First-principles data

TASK run on tetragonal Nb5Fe in P4/mmm, biaxially strained by +1.6% in the (001) plane, cell otherwise fixed finished: density of states within about 0.2 eV of the Fermi level = 0.978 states/eV per atom, spin polarisation near the Fermi level = 9.17 %, largest spin moment on one atom = 2.698 μB
DFT (LDA) run on hexagonal TaNi6Cu in P-6m2 finished: density of states within about 0.2 eV of the Fermi level = 0.943 states/eV per atom
DFT (r2SCAN) run on Y3Zn2In in P4/mmm finished: density of states within about 0.2 eV of the Fermi level = 0.723 states/eV per atom
DFT (LDA) run on Cu3BS4 in I-42m finished: density of states within about 0.2 eV of the Fermi level = 0.564 states/eV per atom
BEEF-vdW run on rhombohedral Ba2Zn3 in R-3m, at the lattice parameters of Ba2Au3 finished: density of states within about 0.2 eV of the Fermi level = 1.167 states/eV per atom
r2SCAN+D3(BJ) run on monoclinic IrSnSe4 in C2/m finished: density of states within about 0.2 eV of the Fermi level = 0.625 states/eV per atom
WC run on cubic ScAgNiSn in F-43m finished: density of states within about 0.2 eV of the Fermi level = 0.426 states/eV per atom, mean Fermi velocity = 4.472 10⁵ m/s
r2SCAN+D3(BJ)+SOC run on orthorhombic NbSbS in Immm finished: density of states within about 0.2 eV of the Fermi level = 0.744 states/eV per atom
DFT (r2SCAN) run on monoclinic ZrTaC in P2_1/m finished: density of states within about 0.2 eV of the Fermi level = 0.683 states/eV per atom, Drude plasma energy (mean over directions) = 3.709 eV, resistivity times mean free path, ρλ (mean over directions) = 13.12 10⁻¹⁶ Ω m²
DFT-PBEsol run on fcc gold, (111)-plane biaxial strain: -1.5% finished: density of states within about 0.2 eV of the Fermi level = 0.282 states/eV per atom, mean Fermi velocity = 13.44 10⁵ m/s, Drude plasma energy (mean over directions) = 8.961 eV, Drude plasma energy (in the basal plane) = 9.015 eV, Drude plasma energy (along c) = 8.850 eV, resistivity times mean free path, ρλ (mean over directions) = 8.335 10⁻¹⁶ Ω m²; vs measured: unstrained Au (Fm-3m): plasma energy 9.01 eV (unscreened Drude value), plasma energy 9.1 eV (Drude model parameter), plasma energy 9.03 eV (Drude fit by eye to infrared optical constants)
mBEEF run on tetragonal CoNi2 in I4/mmm, (001)-plane biaxial strain: +0.5% finished: density of states within about 0.2 eV of the Fermi level = 0.742 states/eV per atom, mean Fermi velocity = 4.023 10⁵ m/s, spin polarisation near the Fermi level = -59.34 %, largest spin moment on one atom = 1.920 μB, energy relative to the unstrained cell = 0.656 meV/atom, mean in-plane stress, positive in tension = 1.632 GPa
r2SCAN+SOC run on tetragonal Sc2Rh4Cu2B in I4/mmm finished: density of states within about 0.2 eV of the Fermi level = 0.257 states/eV per atom
BEEF-vdW run on trigonal NbVW in P-3m1, +5.4% shear deformation between [0001] and [1-100] finished: density of states within about 0.2 eV of the Fermi level = 1.126 states/eV per atom, energy relative to the unstrained cell = 8.098 meV/atom, shear stress = 3.410 GPa
DFT-PBEsol run on hexagonal SrPdCu4 in P-6m2 finished: density of states within about 0.2 eV of the Fermi level = 0.285 states/eV per atom, shear modulus (Hill average) = 44.60 GPa, Young's modulus (Hill average) = 117.2 GPa, elastic constant C11 = 148.3 GPa, elastic constant C12 = 70.50 GPa, elastic constant C13 = 78.08 GPa
r2SCAN+rVV10 run on rhombohedral Ir2Cu2Ni in R-3m finished: density of states within about 0.2 eV of the Fermi level = 0.839 states/eV per atom, spin polarisation near the Fermi level = -19.81 %, largest spin moment on one atom = 0.555 μB
DFT (LDA) run on tetragonal MgScAuPt in P4mm, at the lattice parameters of MgScIrPt finished: density of states within about 0.2 eV of the Fermi level = 0.407 states/eV per atom, mean Fermi velocity = 7.353 10⁵ m/s